First-principles data

Pr₂Te₄O₁₁ [C2/c] / BEEF-vdW / unit cell dimension a 12.952 Å / lattice constant b 5.348 Å / lattice parameter c 16.803 Å / unit-cell angle β 104.74 deg
CdDyCsSe₃ [Cmcm] / revTPSS / unit cell dimension a 4.252 Å / lattice constant b 16.191 Å / lattice parameter c 11.042 Å; vs experiment: a = 4.242, b = 15.827, c = 11.083 Å (153 K, diffraction, on the paper's own axes)
ZrCl₄ [P2/c] / HSEsol / unit cell dimension a 6.661 Å / lattice constant b 7.794 Å / lattice parameter c 6.219 Å / unit-cell angle β 107.44 deg; vs experiment: a = 6.361, b = 7.407, c = 6.256 Å (X-ray diffraction, on the paper's own axes)
rhombohedral SbI₃ [R3̄] / B3LYP (remark: it relaxed far from the starting structure) / unit cell dimension a 8.518 Å / lattice parameter c 32.812 Å; vs experiment: a = 7.5, c = 20.93 Å (DO5)